| Crystal | Symmetry | Case | Theory | Remark | Result | measured |
|---|---|---|---|---|---|---|
| NiAs-type AlAs | P6<sub>3</sub>/mmc | [0001] axis strained uniaxially by +2% | DFT-LDA | - | lowest zone-center optical phonon frequency (negative if imaginary) 150.6 cm-1 | - |
| TaW2B6 | R-3m | -1.5% uniaxial strain along [11-20] | PET-OMAD-S (machine-learned potential) | without LO-TO splitting | maximum zone-center phonon frequency (no LO-TO splitting) 909 cm-1 | - |
| L12 TiAl<sub>3</sub> | - | +1% biaxial strain parallel to (001) | HSE03 | - | calculated E<sub>g</sub> 0.00 eV | unstrained TiAl3 (phase not stated): band gap = 0 eV (metallic, no gap) |
| GaAlAsSb | P3m1 | under 4 GPa pressure | GGA-PBEsol | - | lowest zone-center optical phonon frequency (negative if imaginary) 38.74 cm-1; lattice thermal conductivity (κ<sub>xx</sub> + κ<sub>yy</sub> + κ<sub>zz</sub>)/3 at 300 K 20.85 W m-1 K-1; κ<sub>ph</sub>(300 K) perpendicular to the c axis 22.89 W m-1 K-1; c-axis lattice thermal conductivity at 300 K 16.77 W m-1 K-1; directionally averaged lattice thermal conductivity at 300 K without isotope scattering 21.18 W m-1 K-1 | - |
| Ca2MgNP | P4/mmm | - | DFT-LDA | - | mean atomic volume 17.7 Å³/atom | - |
| Ni<sub>3</sub>Al<sub>2</sub>Sn | P-3m1 | - | optB88-vdW | - | average DOS within approximately ±0.2 eV of the Fermi level 0.320 states/eV per atom | - |
| ZnMg<sub>3</sub>S<sub>3</sub>Se | R3m | +1% biaxial strain parallel to (11-20) | r²SCAN | - | perpendicular strain ε<sub>⊥</sub> along the (11-20) normal -0.817 % | - |
| LaPd<sub>2</sub>In | R-3m | - | r²SCAN | - | mean atomic volume 22.3 Å³/atom | LaPd2In (P63/mmc): volume = 21.84 Å³/atom (293 K, diffraction) |
| ZnSc2InN | P4/mmm | - | GGA-PBEsol | doubtful | ħω_p (directional average) 3.495 eV; c-axis Drude plasma frequency 3.343 eV; c-axis resistivity scaling figure of merit (ρ<sub>0λ</sub>) 27.08 10⁻¹⁶ Ω m² | - |
| SrAgO<sub>2</sub> | P4/mmm | +1.6% strain along the [001] axis, no transverse cell relaxation | HISS | - | average DOS within approximately ±0.2 eV of the Fermi level 0.121 states/eV per atom; strain energy 1.672 meV per atom; uniaxial normal stress (compression negative) 2.318 GPa | - |
| Cs<sub>2</sub>CaCd<sub>2</sub>S<sub>4</sub> | C2/m | - | r²SCAN | - | mean atomic volume 29.3 Å³/atom | - |
| ordered PbGe<sub>0.5</sub>Sn<sub>0.5</sub> | R-3m | - | PET-OMat-S (machine-learned potential) | without LO-TO splitting | maximum zone-center phonon frequency (no LO-TO splitting) 216 cm-1 | - |